First-principles data

## Sn4Ge2HfSiO16 (Fmmm)
PET-OMat-S+D3(BJ) (machine-learned potential) results
volume per atom: 11.1 Å3/atom

## rock-salt stannous sulfide
DFT-PBE results
volume per atom: 25.5 Å3/atom
observed: volume 24.39 Å³/atom (diffraction)

## ordered CdS₀.₂Se₀.₄Te₀.₄ (Imm2)
revPBE results
volume per atom: 25.4 Å3/atom

## Ga₂AlAs₃ (P3m1)
DFT (LDA) results
volume per atom: 22.2 Å3/atom

## SnPb₃SSe₂Te (Pmm2)
DFT-PBEsol results
volume per atom: 28.5 Å3/atom

## ordered ZnS₀.₅Te₀.₅ (P-4m2), -2.25% isotropic strain within the (110) plane
Stillinger-Weber (force field) results
volume per atom: 23.7 Å3/atom

## gallium orthotantalate (Pmc2₁)
DFT-PBE results
volume per atom: 12.7 Å3/atom

## hafnium(IV) silicate (Fmmm)
SevenNet-0 (machine-learned potential) results
volume per atom: 24.0 Å3/atom
observed: HfSiO4 (I41/amd): volume 10.73 Å³/atom (diffraction)